Computed values

formula  space group  system  method  remark  result  experiment
3C-metallic silver  -  -0.75% biaxial strain in the (111) plane  PBEsol  -  DOS within ~0.2 eV of EF 0.260 states/eV per atom; mean Fermi velocity ⟨vF⟩ 14.25 10⁵ m/s  -
AgF5Mg2  Cmcm  +1% biaxial strain in the (001) plane  HSE06  -  lattice parameter a 3.935 Å; b 10.42 Å; unit cell dimension c 10.02 Å; calculated density 4.066 g/cm3; average nearest-neighbor distance 2.048 Å; min. Ag–1NN distance 2.426 Å  -
NbS5Ta  P4/nmm  -  PBEsol  -  calculated density 4.115 g/cm3; average nearest-neighbor distance 2.251 Å; lattice parameter a 8.473 Å; unit cell dimension c 4.880 Å; d_avg (S site to first-shell neighbours) 2.329 Å  -
ZrPo  P63/mmc  -  r2SCAN+SOC  -  DOS within ~0.2 eV of EF 0.328 states/eV per atom  -
FeMnNi9Pt  P4mm  -  LDA  doubtful: it includes the strain energy of another functional's geometry  formation energy from the elements -0.03 eV atom⁻¹  -
Ni3Cu2Ga  Cmmm  +2% uniaxial strain along [001]  r2SCAN  -  V/N 11.2 Å³/atom  -
PtPdPb4  P4/mmm  -  PET-OMat-S (machine-learned potential)  -  formation energy from the elements -0.16 eV atom⁻¹  -
CuO6Pb2W  Fm-3m  -  PBEsol+SOC  -  DOS within ~0.2 eV of EF 0.204 states/eV per atom; largest single-site spin moment (m_max) 0.634 Bohr magnetons; maximum absolute m_orb over all atomic sites 0.080 Bohr magnetons  -
Sr5Ag  P4/mmm  -2% biaxial strain in the (100) plane  PET-MAD-S 1.6 (machine-learned potential)  -  V/N 44.8 Å³/atom  -
Co2NiZr2  Immm  +1.6% biaxial strain in the (001) plane, other dimensions held  r2SCAN  -  DOS within ~0.2 eV of EF 1.127 states/eV per atom; energy relative to the unstrained structure 7.825 meV atom⁻¹; average in-plane stress (σxx + σyy)/2 (tensile > 0) 5.228 GPa  -
Ni2Y2Zn  Immm  +0.75% shear strain between [100] and [010]  r2SCAN  -  calculated band gap 0.00 eV  -
Na2MgSnCl6  R3  -  optB86b-vdW  -  calculated band gap 3.64 eV  -
TiP  Fm-3m  -  PBEsol  -  V/N 15.0 Å³/atom  -
ScHf3C2O2  P3m1  -  PBEsol  -  formation energy from the elements -1.87 eV atom⁻¹  -
Bi2Te3-type indium sesquitelluride  -  at 2 GPa  HISS+SOC  -  calculated band gap 0.00 eV  In2Te3 (sphalerite, F-43m) at ambient pressure: band gap 1.04 eV
C6H6N2OS2  P21  -  rVV10  -  V/N 11.2 Å³/atom  volume 11.79 Å³/atom (203 K, diffraction)
ordered In0.875Ga0.125P0.625As0.375  P3m1  -  r2SCAN  -  V/N 26.0 Å³/atom  -
B1-molybdenum mononitride  Fm-3m  -  HSE06  -  DOS within ~0.4 eV of EF 0.631 states/eV per atom  -
Cd6S5Se  R3m  at 2 GPa  HSE06  -  calculated band gap 1.82 eV  -
K2NiF4-type O4Sr2V  -  +1.5% biaxial strain in the (001) plane, other dimensions held  r2SCAN  -  net magnetic moment μ 0.14 Bohr magnetons per atom  -
AuCu3-type GdSn3  -  -  PBEsol  not the ground state  softest optical mode frequency at q = 0 (negative if unstable) 72.80 cm^-1  -
ordered VReS0.5Te3.5  P3m1  -  r2SCAN+rVV10  -  lattice parameter a 3.581 Å; unit cell dimension c 26.80 Å; calculated density 7.809 g/cm3; average nearest-neighbor distance 2.652 Å  -
Ni7Zn  Fm-3m  -  LDA  doubtful  net magnetic moment μ 0.37 Bohr magnetons per atom  -
CdCu2Se4Si  I-42m  -  PBE0  -  calculated Eg^dir 2.154 eV; median energy of optical transitions 6.405 eV  -